DFT results

Bi₄GeSe₈Sn in Cm, No. 8, 2D form, number of layers: 2 / LDA (remark: doubtful: the k-mesh, or the interpolation on it, may be too coarse) / work function 5.83 eV
MoN₅W₄ in Amm2, No. 38, S substituting for N (site 3 of 5), 10% S doping / r2SCAN / N(E) within ~0.4 eV of EF 0.459 states/eV per atom
FeS, sheet / PBEsol / work function 4.87 eV
CoCu₄ in C2/m, No. 12 / PBEsol / net spin moment 0.28 μ_B/atom
HfO₄Sn in Cmmm, No. 65 / LAK (remark: doubtful: it includes the strain energy of another functional's geometry) / formation energy -2.98 eV atom⁻¹
Pb3BaHF7 in Amm2 / SevenNet-0 (machine-learned potential) / formation energy -2.35 eV atom⁻¹
GeSiO4 in Cmmm, (010) surface, 9.2 Å film / PBEsol / electron affinity χ 5.53 eV
FeCoNi in Imm2 / PBE (remark: doubtful: it includes the strain energy of another functional's geometry) / formation energy 0.01 eV atom⁻¹
Cd₃Nb₂Sb₄ in P4̄3m, No. 215 / LAK (remark: doubtful: it includes the strain energy of another functional's geometry) / formation energy 0.20 eV atom⁻¹
C40 CrSi₂, neutral Cr vacancy, periodic cell with 27 atoms / PBE / calculated ε(lowest unoccupied) − ε(highest occupied) 0.000 eV
Br₂O₁₁Te₆ in Cmcm, No. 63 / r2SCAN+rVV10 (remark: doubtful: it includes the strain energy of another functional's geometry) / formation energy -1.08 eV atom⁻¹
Mg₂O₄Sn in Pbam, No. 55, (100) surface, film thickness 10.4 Å / PBE / γ_surf 1.49 J/m2
Br₃Cs₂I₃Sn in Fmm2, No. 42 / WC (remark: doubtful: it includes the strain energy of another functional's geometry) / formation energy -1.24 eV atom⁻¹
MoSi₆W₂ in C222, No. 21, (001) surface, film thickness 6.6 Å / r2SCAN+rVV10 (remark: doubtful: it includes the strain energy of another functional's geometry) / γ_surf 2.47 J/m2
BiClTe in P6₃mc, No. 186, 2D form, thickness 1 layer / LDA (remark: doubtful) / ionization potential 7.06 eV
Sr2ZrSnO6 in I4/m / PBE / calculated band-gap energy 3.84 eV
HLi in Fm3̄m, No. 225 / RPBE / formation energy -0.35 eV atom⁻¹ [measured: formation enthalpy -21.61 kcal/mol (rock-salt, 298 K)]
Ca₃O₄Sr in C2/m, No. 12 / rigid-ion Morse (force field) / bulk modulus 106 GPa
PtS₄Se₄Sn₂Zr, 2D form / PBE / me* 0.40 m_0
TaW2Mo2 in I4/mmm / SevenNet-0 (machine-learned potential) / GH 26.12 GPa / E_Hill 75.66 GPa / elastic stiffness constant C11 295.3 GPa / elastic stiffness constant C12 229.1 GPa / elastic stiffness constant C13 215.3 GPa / elastic stiffness constant C33 283.2 GPa
CrO₄Re in P4̄3m, No. 215 / r2SCAN / max. atomic spin moment ms 3.239 Bohr magnetons [measured: CrO4Re (C2/m): ordered moment 1.91 μB (for Cr, 2 K, neutron powder diffraction)]
SrAg4CdO4 in C2, neutral Ag vacancy (site 2 of 2), 30-atom cell, from the pure elements / PBE / E_form 0.79 eV
N₂TiZr in P4/mmm, No. 123, neutral N vacancy (next to 4 Ti and 2 Zr), periodic cell with 32 atoms / PBEsol / N(E) within ~0.4 eV of EF 0.400 states/eV per atom
HfTi2VO8 in P2/m, neutral O interstitial, 24-atom cell / PBEsol / total spin moment per cell 1.999 Bohr magnetons / max. atomic spin moment ms 0.943 Bohr magnetons